Calculated properties

* alpha-NaAlO2, under uniaxial strain of -1% in the [1-100] direction: PBE lowest optical phonon at the zone centre (negative if imaginary) 190.4 cm⁻¹, mean electronic relative permittivity 2.964, long-wavelength refractive index (mean over directions) 1.722; vs measured: unstrained NaAlO2 (Pna21): refractive index 1.566 (at 589 nm)
* Ag2TlVO4 [Pmn21]: PBE+U volume 16.6 Å³/atom
* PbGdV2O5 [P4/mmm, no. 123]: PBEsol (remark: doubtful) volume 11.9 Å³/atom
* K2TaNbO6 [P4mm], +2% biaxial strain in the (001) plane: r²SCAN (remark: doubtful) mean electron effective mass 0.44 m_e
* SnSSe, ultrathin sheet, +1.5% in-plane biaxial strain: r2SCAN+D3(BJ) (remark: doubtful) ionization energy 6.53 eV
* AlBN2 [Pmmn, no. 59], pressure: 6 GPa: PBE0@PBE calculated band gap 5.21 eV
* Zr3NbO8 [Pmmm, no. 47]: r²SCAN formation energy -3.44 eV/atom
* YGaO3 [R32, no. 155]: PBEsol elastic constant C33 216.3 GPa, elastic constant C44 59.96 GPa
* Te [Pm-3m, no. 221]: MACE-MPA-0 (machine-learned potential) volume 32.6 Å³/atom; vs measured: Te (P3121): volume 33.99 Å³/atom (diffraction)
* ZnHfO3 [R3c, no. 161]: SevenNet-0 (machine-learned potential) shear modulus (Hill average) 71.78 GPa, Young's modulus (Hill average) 190.3 GPa, elastic constant C11 297.5 GPa, elastic constant C12 150.5 GPa, elastic constant C13 126.4 GPa, elastic constant C33 247.8 GPa
* ordered Ge0.5Si2.5N4 [Pm, no. 6], -3.6% biaxial (001) strain at constant perpendicular cell length: PBE mean electron effective mass 0.78 m_e
* NaSbHf2O6 [I-42m]: MACE-MPA-0 (machine-learned potential) volume 13.3 Å³/atom
* Cs4SnS4 [P-43m]: PBE bulk modulus 11 GPa
* SnCdZn2O4 [P1, no. 1]: PBE (remark: doubtful) mean electron effective mass 0.64 m_e
* ordered Hf0.5Zr0.5GeO4 [I-4, no. 82], under uniaxial strain of -1% in the [110] direction: PBE (remark: doubtful) mean electron effective mass 0.81 m_e
* ordered Hf0.5Ti0.5S2 [P-3m1, no. 164], (0001)-plane biaxial strain: +1%: HSE06 calculated smallest direct gap 1.205 eV